DFT results

According to LDA, Ni (Fm-3m) (spins alternating (001) planes) has a V/N of 10.0 Å³ per atom. Experiment gives Ni (Fm-3m) a volume of 10.94 Å³/atom (293 K, diffraction).
According to PBEsol, cubic CsPbF3 (Pm-3m) has a V/N of 22.2 Å³ per atom. In the lab, CsPbF3 (Pm-3m) shows a volume of 22.12 Å³/atom (diffraction).
According to PBE+D3, Ga4STe3 (P3m1) has a bulk modulus of 26 GPa.
At the PBEsol level, HfO9Pb3Zr2 (P3m1) shows a θD from elastic constants of 355.7 K.
According to LDA (VWN), matlockite-type ClFSr (P4/nmm) has an effective mass of electrons of 0.54 mₑ.
At the MACE-MPA-0+D3(BJ) (machine-learned potential) level, cuprite (cuprous oxide) (under uniaxial strain of -1.5% in the [001] direction) (remark: without LO-TO splitting) shows a maximum zone-center phonon frequency (no LO-TO splitting) of 636 cm^-1. As measured, unstrained Cu2O (Pn-3m) has a highest zone-centre phonon of 79 meV (Γ4- (Γ15-) mode).
At the PET-MAD-S 1.6 (machine-learned potential) level, CuAu-ordered GaInP2 (P-4m2) shows a lowest zone-center optical phonon frequency (negative if imaginary) of 85.23 cm^-1.
According to PBEsol, Na2PdC2 (P-3m1) (+1% biaxial strain in the (0001) plane) has a lowest zone-center optical phonon frequency (negative if imaginary) of 84.79 cm^-1.
According to PBE, B3CMnY (Pbam) has a highest spin moment of any atom of 0.960 μB.
At the PBE level, NbO8Ti3 (P2/m) (-1.5% biaxial strain parallel to (100)) shows a total energy per atom referenced to zero strain of 3.921 meV/atom and an average in-plane stress (tensile positive) of -4.136 GPa.
At the rev-vdW-DF2 level, strontium titanate (Amm2) shows a computed minimum direct band gap of 2.385 eV. When SrTiO3 (cubic perovskite) is measured, the smallest direct gap is 3.75 eV (298 K, Gamma-Gamma).
According to r²SCAN+D3(BJ), ReSTe (P-6m2) has a DOS near EF (about ±0.2 eV) of 0.808 states/eV per atom.
According to PBEsol, GePbSi14 (P-42m) (+2% biaxial strain parallel to (100)) has a total energy per atom referenced to zero strain of 7.275 meV/atom and an average in-plane stress (tensile positive) of 2.770 GPa.
At the PBEsol level, AlGaMgO4 (Imma) (under uniaxial strain of -1.6% in the [100] direction) shows an a of 5.686 angstrom, a lattice parameter b of 5.852 angstrom, a c-axis lattice parameter of 8.336 angstrom, a density of 4.430 g/cm³, an avg. NN distance rNN of 1.938 angstrom and a smallest first-neighbour distance of aluminum of 1.925 angstrom.
At the PBEsol level, CMoSZr (P-6m2) (+0.5% biaxial strain parallel to (0001)) shows a perpendicular strain ε⊥ along the (0001) normal of -0.410 %.
According to PBEsol, potassium orthostannate (P-43m) has a formation energy per atom of -1.36 eV/atom.